DFT results

| Crystal | Space group | Case | Method | Remark | Result | lab value |
|---|---|---|---|---|---|---|
| triclinic ordered Sn0.25Ge0.25Si0.5O2 | #1 | biaxially strained by -1.2% in the (001) plane | DFT-PBEsol | - | calculated energy gap 3.14 eV | - |
| wurtzite ZnSe | P63mc | +1.2% biaxial strain in the (10-10) plane | PBEsol+D3 | - | volume 22.6 Å³ per atom | unstrained ZnSe (P63mc): volume 22.39 Å³/atom (diffraction) |
| orthorhombic Ga2AlAs3 | #44 | - | CHGNet 0.3.0 (machine-learned potential) | - | volume 23.7 Å³ per atom | - |
| Ca2AlTaO6 | I4/m | at 12 GPa | RPBE | doubtful | hole conductivity effective mass (directional harmonic mean) 2.041 m_e | - |
| SbI2 | I4/mmm | - | PBE+D3(BJ) | - | in-plane ρ0 × λ (⊥ c) 15.51 10⁻¹⁶ Ω m²; c-axis resistivity–mean free path product 51.87 10⁻¹⁶ Ω m² | - |
| monoclinic TiMoN2O2 | #12 | biaxially strained by +1% in the (010) plane | GLLB-SC | - | calculated energy gap 2.94 eV | - |
| orthorhombic ordered Ge0.5Si0.5O2 | #69 | at a pressure of 16 GPa | DFT (r2SCAN) | - | electron effective mass m* 0.61 m_e | - |
| cubic PbTiO3 | Pm-3m | - | BLYP | doubtful | electron effective mass m* 0.69 m_e | - |